DFT results

Ga6AsN5 in P31m; DFT-PBEsol; mean atomic volume 13 A^3/atom
gallium aluminum nitride GaAl₂N₃ in P2, monoclinic, point defect Hᵢ⁰, pure-element reservoirs, 24-atom supercell; DFT-r2SCAN; formation enthalpy 3.7 eV
ZrGe in Pnma, (100) surface, 3.5 Å film; DFT-PBE; specific surface energy 1.9 J/m^2
vanadium tin selenide VSnSe₄, ultrathin sheet; DFT-PBEsol; calculated band gap Eg 0.0 eV
Ga₃AsSb₂ in P3m1, trigonal, point defect Sn_Ga (next to 4 Sb), sublattice concentration 1/12; DFT-r2SCAN (remark: doubtful: it includes the strain energy of another functional's geometry); substitutional energy 1.2 eV
titanium tungsten nitride TiWN in P3m1, trigonal, point defect V_W⁰, pure-element reservoirs, 27-atom supercell; PW91 (remark: doubtful: it includes the strain energy of another functional's geometry); formation enthalpy 1.7 eV
CaAg intermetallic in Cmcm, orthorhombic, (010) surface, slab thickness = 22.8 Å; DFT-r2SCAN (remark: doubtful); density of states within about 0.2 eV of the Fermi energy 0.633 states/eV per atom
hexagonal germanium(IV) oxide, (0001) surface, slab thickness = 7.7 Å; DFT-HSE06; calculated lowest direct bandgap 4.269 eV [experiment: bulk GeO2 (hexagonal, quartz type, P3121): band gap 6.6 eV]
magnesium zinc oxide MgZnO₂, thin (112̄0)-oriented layer, film thickness ~8 Å, {110}-oriented with respect to the parent cubic axes, Sn in place of the outermost Mg; DFT-PBE; VBM depth below vacuum 5.3 eV
wurtzite magnesium telluride, point defect As_Te, sublattice concentration 1/18; DFT-PBE (remark: doubtful: it includes the strain energy of another functional's geometry); substitutional energy 2.1 eV
Mg₅Al₃ intermetallic in Amm2, orthorhombic; DFT-PBE; theoretical density 2.087 g/cm^3; mean distance to the closest neighbouring atom 3.001 Å; unit-cell parameter a 5.008 Å; b 6.087 Å; c 10.57 Å; average distance between Mg and its 12 nearest neighbours 3.058 Å
Cs2Mg2Br3I3 in P-6m2, neutral Cs vacancy (site 2 of 2), 30-atom cell, from the pure elements; PW91 (remark: doubtful: it includes the strain energy of another functional's geometry); formation enthalpy 4.1 eV
Bi₂Sb₂TeSe₅, ultrathin sheet; DFT-PBEsol; calculated band gap Eg 0.6 eV
TeSe₅ in P1, triclinic; DFT-PBEsol; unit-cell parameter a 4.095 Å; b 6.651 Å; c 6.659 Å
GaInAsSb in R3m, rhombohedral, (112̄0) surface, slab thickness = 6.6 Å; DFT-PBE; EA 4.4 eV
ilmenite-type lithium metaniobate in R3̄, rhombohedral; DFT-PBEsol; unit-cell parameter a 5.193 Å; c 14.16 Å; theoretical density 4.456 g/cm^3; mean distance to the closest neighbouring atom 1.936 Å; average distance between Nb and its 6 nearest neighbours 2.002 Å [experiment: a = 5.212, c = 14.356 Å (diffraction); LiNbO3 (R3c): density 4.63 g/cm³ (single crystal)]
guanajuatite (dibismuth triselenide), ultrathin sheet, 1L; optB88-vdW; EA 4.5 eV
SnZrS₃Se in P3m1, trigonal; PBE+D3(BJ); unit-cell parameter a 3.678 Å; c 11.78 Å
Pb₃SSe₂ in Immm, orthorhombic, (010) surface, slab thickness = 9.1 Å; PBE0@PBE; VBM depth below vacuum 5.2 eV
Ge₃Si in P4̄m2, tetragonal, point defect V_Ge⁰ (next to 2 Ge and 2 Si), Ge-rich environment, 32 atoms per supercell; AM05 (remark: doubtful: it includes the strain energy of another functional's geometry); formation enthalpy 3.1 eV
FePt2Hg in P4/mmm, (110) surface, 4.1 Å film; DFT-PBE; mean distance to the closest neighbouring atom 2.667 Å; slab thickness between the outermost nuclei 2.583 Å; minimum nearest-neighbour distance 2.542 Å
NiAs-type NiTe in P63/mmc, (10-10) surface, 6.9 Å film; DFT (LDA); work function 4.7 eV
NaSbTeSe in P2/m, monoclinic; DFT-PBEsol; bulk modulus K 34 GPa
Ba₄ICl₇ in Pm, monoclinic; DFT (LDA); heat of formation -2.7 eV atom⁻¹